Computed values

formula  space group  case  theory  remark  result  measured
InGaNAs  Pmc21  (110) surface, 13.2 Å film  r2SCAN+D4  -  surface energy σ 0.83 J m⁻²  -
SnV₂O₆(112̄0) surface  P3̄1m  9.7-Å-thick slab  PBEsol  -  density of states N(E) averaged over approximately EF ± 0.2 eV 0.225 states/eV per atom; spin polarization around the Fermi energy 49.36 %; largest on-site spin moment 0.576 μ_B  -
NiNbZrSi₂(100) surface  C2/m  8.7-Å-thick slab  HSE06  doubtful: it includes the strain energy of another functional's geometry  surface energy σ 2.74 J m⁻²  -
YMnCo4  F-43m  -  PBEsol  -  density of states N(E) averaged over approximately EF ± 0.4 eV 1.083 states/eV per atom; spin polarization around the Fermi energy -58.41 %; largest on-site spin moment 3.696 μ_B  -
AlZrSc  I4mm  -  HISS  -  computed bandgap 0.00 eV  -
W2AlInO8  C2/c  -  r2SCAN  -  D_calc 7.939 g/cm3; mean nearest-neighbor separation 1.949 Å; lattice parameter a 13.14 Å; lattice parameter b 6.158 Å; c lattice constant 9.293 Å; conventional unit cell angle β 134.8 degrees  -
RhNi2Te6  P-31m  (11-20) surface, 13.4 Å film  HSE06  -  density of states N(E) averaged over approximately EF ± 0.2 eV 0.356 states/eV per atom  -
Cu₂Rh₅Mn  I4/mmm  neutral rhodium-on-manganese antisite defect, simulation box of 32 atoms  AM05  -  density of states N(E) averaged over approximately EF ± 0.4 eV 1.170 states/eV per atom; spin polarization around the Fermi energy 16.00 %; net spin magnetisation per cell 5.896 μ_B; largest on-site spin moment 2.747 μ_B  -
Nb2Se3Te  P-6m2  -  r2SCAN+D3(BJ)  -  lattice parameter a 3.501 Å; c lattice constant 26.39 Å  -
Zn₂Cd₂S₃Te  P3m1  selenium replacing tellurium (next to 1 Cd and 3 Zn), 1 out of 6  HSE06  -  computed E_gap (HOMO-LUMO) 0.367 eV  -
InAg  P6/mmm  neutral indium-on-silver antisite defect, simulation box of 36 atoms  r2SCAN  -  density of states N(E) averaged over approximately EF ± 0.4 eV 0.319 states/eV per atom  -
AgInTe2  P21  -  HSE12s  -  computed bandgap 0.74 eV  AgInTe2 (I-42d): band gap = 1.04 eV
Mo2ReS5Te  Cm  -  MS-PBEl  doubtful: it includes the strain energy of another functional's geometry  E_form -0.49 eV/atom  -
NbRbS₃(010) surface  Cmc2₁  12.2-Å-thick slab  HSE06  -  valence band maximum below the vacuum level 5.04 eV  -
Zr₃YC₂S₂  P3m1  -  r2SCAN  -  E_form -1.56 eV/atom  -
BiPtAs  P2₁3  -  SevenNet-l3i5 (machine-learned potential)  -  E_form -0.32 eV/atom  -
Ag₂MgSiTe₃S  Cm  -  r2SCAN+D4  -  computed bandgap 1.00 eV  -
LaO(110) surface  I4̄3m  10.5-Å-thick slab  HSEsol  -  WF 2.33 eV  -
NiAl2O4  Fd-3m  Co substituting for Ni, 25% Co  r2SCAN  -  lattice parameter a 8.082 Å; ⟨d⟩ from the doped site to its 4 NNs 1.959 Å; volume change per atom 0.577 %  -
Co3Pt2Pd2Ni  P-4m2  -  r2SCAN+rVV10  -  density of states N(E) averaged over approximately EF ± 0.4 eV 0.869 states/eV per atom; spin polarization around the Fermi energy -67.52 %; largest on-site spin moment 2.222 μ_B  -
NiHf₂Si₂(010) surface  C2/m  3.8-Å-thick slab  r2SCAN  -  mean nearest-neighbor separation 2.459 Å; slab thickness between the outermost nuclei 2.432 Å; min. internuclear distance 2.344 Å  -
SnScZr₅Mg  Amm2  -  PET-OMat-S (machine-learned potential)  -  speed of sound (shear waves, polycrystal) 2.522 km/s; elastic-constant Debye temperature TD 297.1 K  -
SnAg₂CaS₄  I4̄2m  neutral interstitial calcium, vs. pure elements, 32 atoms/cell  r2SCAN  -  formation enthalpy -2.20 eV  -
NiPdCo₃(001) surface  Cmcm  6.0-Å-thick slab  EAM (force field)  -  surface energy σ 1.71 J m⁻²  -
α-V₂Cu₂O₇(010) surface  -  15.2-Å-thick slab  r2SCAN+D3(BJ)  not the ground state  largest on-site spin moment 0.686 μ_B  -
Co₄Fe₃Si  I4/mmm  neutral vacancy on the iron sublattice (8-fold site), simulation box of 32 atoms  PBEsol  -  density of states N(E) averaged over approximately EF ± 0.4 eV 0.740 states/eV per atom; spin polarization around the Fermi energy -43.09 %; net spin magnetisation per cell 51.32 μ_B; largest on-site spin moment 2.763 μ_B  -
TiP2O6F2  P-3  sheet, 2 layers  rVV10  -  electron affinity χ 5.45 eV  -
In₂Cu₇FeMg₂  P2₁  pair in the middle configuration  r2SCAN+rVV10  -  density of states N(E) averaged over approximately EF ± 0.4 eV 0.418 states/eV per atom; spin polarization around the Fermi energy -8.68 %; net spin magnetisation per cell 5.92 μ_B; largest on-site spin moment 3.027 μ_B  -
GaCoY(101̄0) surface  P6̄2m  6.0-Å-thick slab  PBEsol  -  surface energy σ 1.64 J m⁻²  -
Cu₂Zr₂P₃  P1̄  -  HSE06  -  density of states N(E) averaged over approximately EF ± 0.4 eV 0.286 states/eV per atom  -
CuAg₂  P3̄m1  cadmium replacing silver (site 1 of 3), 1 out of 24  r2SCAN  -  density of states N(E) averaged over approximately EF ± 0.4 eV 0.266 states/eV per atom  -
InAg₃  C2/m  gallium replacing indium, 1 out of 8  r2SCAN  -  lattice parameter a 5.893 Å; lattice parameter b 5.893 Å; c lattice constant 8.863 Å; ⟨d⟩ from the doped site to its 12 NNs 2.910 Å; volume change per atom -0.927 %  -